monoclinic Cd2Ge2P3As [No. 5] by DFT (LDA) (remark: doubtful: it includes the strain energy of another functional's geometry) -> formation energy -0.1 eV atom⁻¹
monoclinic Mo3Ta5 [No. 12], Nb dopant on a Ta site (site 3 of 3), 1 in 15 by BEEF-vdW (remark: doubtful: it includes the strain energy of another functional's geometry) -> energy of substitution 0.1 eV
FrK2Au3Bi2 [R-3m] by DFT-PBEsol -> elastic stiffness coefficient c33 33.55 GPa, elastic stiffness coefficient c44 15.02 GPa, polycrystalline Poisson's ratio ν (Hill average) 0.277, aggregate compressional wave velocity VP 2.033 km s⁻¹, transverse sound velocity vt of the polycrystalline aggregate 1.129 km s⁻¹, θD^el 117.8 K
tetragonal AlPt3Y2Ge4 [No. 115], Pb dopant on a Ge site (site 3 of 3), 1 in 16 by optPBE-vdW (remark: doubtful: it includes the strain energy of another functional's geometry) -> energy of substitution 1.5 eV
LaYIrGa [Amm2] by BEEF-vdW -> D(E) averaged from about 0.2 eV below to about 0.2 eV above EF 0.837 states/eV per atom, average Fermi velocity 3.103 10⁵ m/s
tetragonal Rh8Ir [No. 139], neutral O at an interstitial site, 27-atom cell by DFT-PBEsol -> D(E) averaged from about 0.4 eV below to about 0.4 eV above EF 1.234 states/eV per atom
YGe [C2/c] by SCAN+rVV10 -> D(E) averaged from about 0.4 eV below to about 0.4 eV above EF 0.579 states/eV per atom
rhombohedral NiMnSTe [No. 160], 2D slab, 1 layer by r2SCAN+rVV10 (remark: doubtful) -> magnetic moment per atom 0.9 μB per atom
orthorhombic MoW2Nb2Ta [No. 65], (010) surface, 11.4 Å film by DFT-PBEsol -> surface energy γ 2.9 J/m2
monoclinic Bi3SbS3Te3 [No. 8], I dopant on a S site (next to 3 Bi), 1 in 9 by r2SCAN+D3(BJ) -> calculated widest band gap in the vicinity of the Fermi level 0.704 eV, calculated HOMO-LUMO gap 0.000 eV
tetragonal Al3Zn4CuLa2 [No. 115], neutral antisite Cu on the Al sublattice (5-fold site), 30-atom cell, from the pure elements by r2SCAN+SOC (remark: doubtful: it includes the strain energy of another functional's geometry) -> defect formation energy 0.7 eV
ScVO4 [P2/c] by HISS -> calculated electronic band gap 4.1 eV [expt.: ScVO4 (I41/amd): optical gap = 3.49 eV (77 K, lowest band of the luminescence excitation spectrum)]